First-principles data

According to MACE-MPA-0 (machine-learned potential), AuCo₃Ca₂ [R3̄m] (remark: without LO-TO splitting) has an ω_max(Γ) of 195 cm^-1. At the HSE06 level, SnBaAs [P2₁/m] shows a formation energy from the elements of -0.68 eV/atom. At the HSE06 level, ordered Cs₀.₅K₀.₅BeBr₃ [Cm] (+1.5% biaxial strain in (100), no Poisson relaxation) shows a calculated direct gap E_g,dir of 5.703 eV. At the PET-MAD-S 1.6 (machine-learned potential) level, Mo₄N₃ [R3̄m] shows a lowest ω_opt(Γ) (< 0 if imaginary) of -62.43 cm^-1. According to HSE06, Pb5S2Se2Te [R3m] (+2% uniaxial strain along [0001]) has a mean transverse normal strain of -0.534 %. At the r²SCAN+rVV10 level, Al₆Zn₂Au [P6̄2m] (lattice parameters set to NiZn₂Al₆ values) shows a density of states within about 0.2 eV of the Fermi energy of 0.236 states/eV per atom. At the rVV10 level, ε-InSe [P6̄m2] (under uniaxial strain of +2.4% in the [0001] direction, other dimensions fixed) (remark: doubtful: differences from other cells or methods may come from unequal k-meshes, smearings or other settings) shows a lowest ω_opt(Γ) (< 0 if imaginary) of 15.04 cm^-1. According to r²SCAN, γ-Ge₃N₄ [Fd3̄m] (under 10 GPa) has an a of 8.114 Å, a density of 6.811 g/cm³, a ⟨d_NN⟩ of 1.895 Å, a distance from germanium to the closest atom in its first coordination shell of 1.866 Å, a longest Ge bond length in the first coordination shell of 1.967 Å and a ΔV/V_0 of -3.643 %. As measured, Ge3N4 (Fd-3m) at ambient pressure has a = 8.213 Å (powder, X-ray diffraction). As measured, Ge3N4 (γ, spinel, Fd-3m) at ambient pressure has a density of 6.57 g/cm³. According to r²SCAN, CuAl [Cm] has a V/N of 13.1 Å³ per atom. As measured, CuAl (C2/m) has a volume of 14.03 Å³/atom (diffraction). According to PBEsol, Sr₂CAs₂ClBr [Cm] ([010] axis strained uniaxially by -1.5%) (remark: without LO-TO splitting) has an ω_max(Γ) of 1096 cm^-1. At the PBEsol level, IrRu₇ [Fmm2] shows a K_0 of 355 GPa. At the HSE12s level, Au₃BaSi [R3m] shows a density of states within about 0.2 eV of the Fermi energy of 0.278 states/eV per atom. According to rVV10, ordered ZrTeS₀.₂₅Se₀.₇₅ [Cm] has a formation energy from the elements of -1.11 eV/atom. At the r²SCAN0 level, HgHfI6 [R-3] shows a calculated band gap of 2.27 eV. At the r²SCAN level, Cs₃OI [Pm3̄m] (lattice parameters set to Rb₃OI values) shows a lowest ω_opt(Γ) (< 0 if imaginary) of -93.42 cm^-1. At the MGGAC level, cubic TaKO₃ shows a calculated direct gap E_g,dir of 3.397 eV. As measured, it has a smallest direct gap of 4.35 eV (single crystal, spectroscopic ellipsometry). According to PBEsol, Al5P3Sb2 [R3m] has a formation energy from the elements of -0.31 eV/atom. According to PBEsol, ZnTiGe [P6̄m2] has a product of resistivity and electron mean free path in the ab plane of 14.94 10⁻¹⁶ Ω m² and a c-axis resistivity scaling figure of merit (ρ_0λ) of 8.925 10⁻¹⁶ Ω m². According to vdW-DF-C09, CH4 [I-43m] (at 1.5 GPa) has a lowest ω_opt(Γ) (< 0 if imaginary) of 342.7 cm^-1. At the r²SCANh level, SnGeSe4 [C2] (-1% uniaxial strain along [100]) shows a calculated direct gap E_g,dir of 2.448 eV, an energy difference ΔE with respect to the unstrained lattice of 0.124 meV atom⁻¹ and an axial stress under uniaxial loading (tensile positive) of -0.138 GPa. According to PBEsol, Cu4Zn2Si2SeS7 [Pm] has a hole effective mass m_h* harmonically averaged over directions of 0.607 m_e, a Hill shear modulus of 36.45 GPa, an isotropic Young's modulus in the Voigt–Reuss–Hill (VRH) scheme of 96.09 GPa, a frequency of the highest optical mode at Γ in the computed cell of 500.8 cm^-1, a formation energy referenced to the Pmn21 phases of Cu₂ZnSiS₄ and Cu₂ZnSiSe₄ of 4.842 meV atom⁻¹ and a VRH Poisson's ratio of 0.318. At the HSE06 level, MoSSe [Pnma] shows a density of states within about 0.4 eV of the Fermi energy of 0.206 states/eV per atom. At the r²SCAN level, MnSn₂Te₄ [C2/m] shows a density of states within about 0.4 eV of the Fermi energy of 0.418 states/eV per atom, a spin polarization near the Fermi level of 5.09 % and a largest on-site spin moment of 4.309 μB. At the PBEsol level, Ag₂Au₃ [Immm] shows a density of 15.93 g/cm³, a ⟨d_NN⟩ of 2.854 Å, an a of 2.854 Å, a unit cell dimension b of 4.105 Å, a lattice constant c of 14.36 Å and an average Ag-site bond length (14 nearest neighbors) of 3.043 Å.